formula & symmetry & system & functional & volume per atom [Å3/atom] & experimental value \\
\hline
SnHf$_3$Se$_7$Te & P3m1 & +2.4% biaxial strain in the (0001) plane & r2SCAN+rVV10 & 27.2 & - \\
Al$_2$Cu$_2$PtIr & Fmm2 & - & DFT-r2SCAN & 14.4 & - \\
Au3In & Pmmn & +2.25% biaxial strain in the (001) plane & SOGGA & 17.8 & unstrained Au3In (Pmmn): volume = 17.98 Å³/atom (diffraction) \\
Mg$_4$CdSe$_3$Te$_2$ & Cm & - & AM05 & 29.7 & - \\